First-principles data

[r²SCAN] pyrochlore Ge2O7Tl2: calculated direct gap E_g^dir = 0.46 eV, calculated electronic band gap E_g with SOC included = 0.38 eV
[r²SCAN] TiNb14Sn [P4/mmm]: occupation n_5p per Sn atom = 2.9, E_F-referenced center of mass of the occupied Sn 5p partial DOS = -3.34 eV
[r²SCAN] Ca8MgPt2 [C2/m]: absorptive part of the interband relative permittivity at 3 eV = 3.1, absorptive part of the interband relative permittivity at 5 eV = 3.4
[r²SCAN] orthorhombic In5TaTi6 [Cmmm]: Fermi-level density of states g(E_F) in the presence of SOC = 0.53 per eV per atom
[r²SCAN+U+rVV10] trigonal CsI6SbV [P312]: net spin moment = 0.00 Bohr magnetons per atom
[r²SCAN] Cu3Au2Al2 [C2/m]: mean Cu Bader volume = 12.5 Å^3, mean Au Bader volume = 23.4 Å^3, mean Al Bader volume = 7.2 Å^3
[r²SCAN+U] orthorhombic Ag2CuF4 [Cmmm]: VBM offset between the two spin channels = 0.02 eV, opposite-spin CBM relative to the overall CBM = 0.05 eV
[HSE06] tetragonal As2HfMnO8 [I-4m2]: calculated direct gap E_g^dir = 4.14 eV, calculated electronic band gap E_g with SOC included = 4.12 eV
[r²SCAN+rVV10] monoclinic CeCs2La2Se6 [C2/m]: calculated direct gap E_g^dir = 1.20 eV
[r²SCAN+rVV10] triclinic C9H14ClNO4 [P-1]: average volume per atom = 8.8 Å³/atom [experimental value: volume = 9.43 Å³/atom (293 K, diffraction)]
[r²SCAN+rVV10] monoclinic AlIPo [P21/c]: V_zz at the Al nucleus = -0.61 ×10²¹ V/m², EFG asymmetry parameter η at the Al site = 0.82, magnitude of C_Q(Al) = 2.16 MHz, highest Al NQR frequency = 0.587 MHz, V_zz at the Po nucleus = -24.9 ×10²¹ V/m², EFG asymmetry parameter η at the Po site = 0.73
[r²SCAN+rVV10] triclinic C26H6F10N2 [P-1]: elastic tensor component C11 = 19.8 GPa, elastic tensor component C12 = 10.2 GPa, elastic tensor component C13 = 13.9 GPa, elastic tensor component C22 = 15.6 GPa, elastic tensor component C23 = 13.8 GPa, elastic tensor component C33 = 67.4 GPa
[r²SCAN] CaPt5P [P4/mmm]: Fermi-level density of states g(E_F) in the presence of SOC = 0.35 per eV per atom, spin-orbit-corrected cohesive energy E_coh = 5.06 eV/atom
[r²SCAN] trigonal Al2HfO8Sr3 [P-3m1]: occupation n_3p per Al atom = 0.7, barycentre of the filled part of the Al 3p band referenced to the valence band edge E_v = -3.07 eV, occupation n_5d per Hf atom = 1.8, barycentre of the filled part of the Hf 5d band referenced to the valence band edge E_v = -3.83 eV, occupation n_2p per O atom = 5.2, barycentre of the filled part of the O 2p band referenced to the valence band edge E_v = -2.32 eV
[r²SCAN] SrPd6Ge4 [P-6m2]: calculated bandgap energy = 0.00 eV
[r²SCAN] monoclinic Ag6AuPt2 [C2/m]: interband ε_2 averaged over 800–2500 nm = 29